Simulation summary

We ran r²SCAN on Co$_3$Sc$_2$Si$_5$ in Ibam (remark: the magnetic order is undecided) and found that its magnetization M is 0.04 μB/atom.
We ran r2SCAN+U on Fe$_2$SrO$_4$ in Ama2 and found that its atomic volume is 15.0 Å³/atom. Experimentally, Fe2SrO4 (P21/c) has a volume of 14.32 Å³/atom (diffraction).
When V$_2$Ti$_2$LiO$_6$ in C2 (element: Li) is calculated with r²SCAN, the average Li insertion potential is 1.20 V.
We ran r²SCAN on IrMg$_3$ in P6$_3$/mmc and found that its atomic volume is 17.2 Å³/atom. Experimentally, it has a volume of 18.43 Å³/atom (diffraction).
When cesium aluminum molybdate (CsAlMo$_2$O$_8$) in P$\bar{3}$m1 is calculated with r²SCAN, the G is 26.3 GPa and the modulus of elasticity is 64 GPa.
We ran r2SCAN+U+rVV10 on CoCrO$_4$H$_2$ in Pmc2$_1$ and found that its atomic volume is 8.3 Å³/atom.
We ran r2SCAN+rVV10 on TiMnO$_4$ in Cmmm and found that its computed direct band gap is 1.09 eV.
When vaterite LuBO3 in C2/c is calculated with G0W0 with the Bethe-Salpeter equation (from r2SCAN) (remark: estimated for the indirect exciton, with the direct one at 7.48 eV), the computed optical bandgap at the G0W0/BSE level is 7.38 eV.